## monoclinic iron difluoride [C2/m]
HSE06 hybrid DFT results
remark: not the ground state
largest spin moment on one atom: 3.613 μB
observed: FeF2 (rutile, P42/mnm): ordered moment 3.93 μB (single crystal, for Fe, high-energy nonresonant magnetic x-ray diffraction)

## tetragonal Hf2Cu2Ga [P4/mbm], neutral V(Cu), periodic cell with 30 atoms
HSE06 hybrid DFT results
density of states within about 0.4 eV of the Fermi level: 0.469 states/eV per atom

## rhombohedral Ag2CuAl4 [R3m], Pb(Al) (next to 3 Ag, 6 Al and 3 Cu), 1 of 16 replaced
DFT (PBEsol) results
density of states within about 0.4 eV of the Fermi level: 0.338 states/eV per atom

## (11-20)-oriented rhombohedral MgHfAs2 surface [R3m], t_film = 7.6 Å
BEEF-vdW results
electron affinity: 4.4 eV